Simulation summary

Formula; Space group; Method; Result; lab value
Ru₂USi₂; I4/mmm, No. 139; SCAN; spin moment of U 2.21 μB; ordered moment = 0.03 μB (for U, low temperature ordered moment)
lithium zinc phosphide; F4̄3m, No. 216; AM05; formation energy -0.53 eV/atom; -
B1 barium telluride; -; GGA-PBEsol; formation energy -1.79 eV/atom; formation enthalpy = -269.6 kJ/mol
m-lithium zirconate; -; GGA-PBEsol; "lattice constant a 5.339 Å; lattice constant b 9.015 Å; lattice constant c 5.368 Å; cell angle β 111.76 degrees"; a = 5.427, b = 9.031, c = 5.423 Å (powder X-ray diffraction, on the paper's own axes)